Computed values

1. PtGa in Pm-3m: PET-MAD-S 1.6 (machine-learned potential) V/N 15 Å^3/atom
2. NbVCo$_{6}$ in P-6m2: MACE-MPA-0 (machine-learned potential) V/N 12 Å^3/atom
3. Fe5PtCoNi3 in P4mm, -1.6% biaxial strain in the (001) plane: DFT-PBEsol V/N 11 Å^3/atom
4. La2Cd6SiGe in Amm2: HISS V/N 24 Å^3/atom
5. C$_{7}$H$_{7}$IN$_{2}$O in P-1, 2 GPa: PET-OMat-S+D3(BJ) (machine-learned potential) V/N 10 Å^3/atom
6. RuO$_{4}$ in I-42m: sX-LDA V/N 14 Å^3/atom
7. NbAlMo$_{6}$ in P4/mmm, +1.5% (001) biaxial strain: DFT-PBEsol V/N 16 Å^3/atom
8. Sr2Mg2AgAu3Zn2 in C2: DFT-PBEsol V/N 22 Å^3/atom
9. MgCuZn$_{2}$O$_{4}$ in I-42m, 4 GPa: CHGNet 0.3.0 (machine-learned potential) V/N 12 Å^3/atom
10. C2H6N4Se2 in P21/c: r2SCAN+rVV10 V/N 11 Å^3/atom
11. TiS in P-6m2, 16 GPa: DFT-HSE06 V/N 13 Å^3/atom; vs experiment: TiS (R-3m) at ambient pressure: volume 14.86 Å³/atom (diffraction)
12. Hf$_{3}$TaAl$_{2}$C$_{2}$ in P-3m1, ordered, space group P-3m1, 17% unlike pairs: PET-OMAD-S (machine-learned potential) V/N 16 Å^3/atom
13. ordered In$_{0.8}$Al$_{0.2}$P$_{0.6}$Sb$_{0.2}$As$_{0.2}$ in P1: DFT-HSE06 V/N 27 Å^3/atom
14. VFe5Al4 in P4/mmm: DFT (LDA) V/N 11 Å^3/atom
15. Ag$_{2}$Cu$_{4}$Pt in Imm2, [100] axis strained uniaxially by +3.6%: DFT-r2SCAN V/N 14 Å^3/atom
16. TaMoNi$_{12}$Ga$_{2}$ in I4/mmm: DFT-r2SCAN V/N 11 Å^3/atom
17. MoPO5 in C2/c, at a pressure of 4 GPa: MACE-MPA-0 (machine-learned potential) V/N 12 Å^3/atom; vs experiment: MoPO5 (Cc) at ambient pressure: volume 12.23 Å³/atom (300 K, diffraction)
18. C$_{2}$F$_{6}$Se in P2$_{1}$/m, 4.5 GPa: r2SCAN+D3(BJ) (remark: doubtful: two programs disagree under rev-vdW-DF2) V/N 11 Å^3/atom
19. stannite-type Cu$_{2}$ZnSiTe$_{4}$, -1.5% (110) biaxial strain: DFT-HSE06 V/N 26 Å^3/atom
20. ScGaAl2O6 in P-3m1, -1.5% uniaxial strain along [0001]: DFT-PBEsol V/N 10 Å^3/atom
21. Sr2CaBr6 in C2/m, -0.75% uniaxial strain along [001]: r2SCAN+D3(BJ) V/N 34 Å^3/atom
22. Hf$_{4}$Pt$_{3}$Pd in Pm: rMS-RPBEl V/N 18 Å^3/atom
23. SrFe2Se4 in I4/m, +1.6% biaxial strain in the (001) plane: DFT-r2SCAN (remark: doubtful) V/N 25 Å^3/atom
24. perovskite YCrO$_{3}$: DFT-r2SCAN (remark: not the ground state) V/N 11 Å^3/atom